When orthorhombic CaRh2O4 (Pmmn) is calculated with DFT (r2SCAN), the energy of formation is -1.58 eV per atom.

When orthorhombic SrTiO3 (Ima2) is calculated with DFT (r2SCAN), the volume is 11.9 Å³ per atom. Experimentally, SrTiO3 (Pm-3m) has a volume of 11.91 Å³/atom (diffraction).

We ran r2SCAN+rVV10 on LaPdP (P63/mmc) and found that its energy of formation is -1.44 eV per atom.

We ran r2SCAN+rVV10 on Hg3SO4 (P21/m) and found that its density is 7.82 g/cm³, its energy above competing phases is 45 meV/atom and its cohesive energy is 2.99 eV/atom.

When orthorhombic Sc3O3(OH)2F (Pmn2_1) is calculated with DFT (r2SCAN), the density is 3.45 g/cm³ and the cohesive energy is 6.02 eV/atom.

We ran DFT (r2SCAN) on tetragonal NaBa2AgH6 (P4/mmm) and found that its volume is 14.6 Å³ per atom.

When monoclinic CsLa3O2N2 (Cm) is calculated with r2SCAN+rVV10, the density is 6.43 g/cm³, the energy above competing phases is 8 meV/atom and the cohesive energy is 5.83 eV/atom.

We ran rev-vdW-DF2 on rhombohedral Hf2NCl2 (R-3m) and found that its energy of formation is -1.77 eV per atom.